Simulation summary

With PBEsol, we obtain for Mg3ZnO4 [R-3m] (remark: doubtful: it includes the strain energy of another functional's geometry) a relative energy vs. the P3m1 polymorph of -73.28 meV atom⁻¹.
With PBEsol, we obtain for PtAu [P-6m2] (remark: doubtful) an electronic DOS in a window of about ±0.2 eV centered on the Fermi energy of 0.512 states/eV per atom.
Calculations on orthorhombic N2SiZn (+2.25% shear strain between [010] and [001]) with PBE yield a mean NN distance of 1.828 angstrom, a shortest bond length from N to its first coordination sphere of 1.743 angstrom and a largest N–ligand distance in the first coordination shell of 1.768 angstrom.
With r2SCAN, we obtain for AgAl [R-3m] (started as CuPt type) an electronic DOS in a window of about ±0.2 eV centered on the Fermi energy of 0.309 states/eV per atom and a relative energy vs. the Cmmm polymorph of -58.09 meV atom⁻¹.
With HSEsol, we obtain for ordered In0.5Ga0.5N [P3m1] a calculated band gap of 1.38 eV. Experimentally, In0.5Ga0.5N (alloy, wurtzite, P63mc) has a band gap of 1.75 eV (film, 295 K, optical absorption).
With PBE+D3(BJ), we obtain for S2Si [P2_1/c] (+0.5% biaxial strain in the (100) plane) a wavenumber of the lowest-lying optical phonon at the Brillouin zone centre (negative if imaginary) of 80.16 cm⁻¹.
With SevenNet-0+D3(BJ) (machine-learned potential), we obtain for Cs2Cu2Cl3Br3 [Cm] a wavenumber of the lowest-lying optical phonon at the Brillouin zone centre (negative if imaginary) of 28.00 cm⁻¹.
Calculations on half-Heusler TiCoAs [F-43m] (at 2.5 GPa) with PBEsol yield a static ε_r of 28.6.
With PBEsol, we obtain for Cu2O [Pn-3m] (+1.5% biaxial strain in the (001) plane, other dimensions held) a mean NN distance of 1.851 angstrom, a shortest bond length from O to its first coordination sphere of 1.851 angstrom and a largest O–ligand distance in the first coordination shell of 1.851 angstrom.
Calculations on EuTiO3 [Pm-3m] (at 3 GPa) with PBEsol yield a magnetic moment of 1.37 μ_B/atom. As measured, EuTiO3 (perovskite, slightly tetragonal at low temperature, I4/mcm) at ambient pressure has a saturation moment per atom of 1.346 μB (powder, SQUID magnetometry).
With revPBE, we obtain for a sheet of ZrNCl (+1.2% biaxial strain in its plane) an ionization potential (IP) of 6.46 eV.
Calculations on Eu2OSe [R-3m] with PBE yield a ⟨v_F⟩ of 1.330 10⁵ m/s and a largest atomic spin magnetic moment of 6.587 μ_B.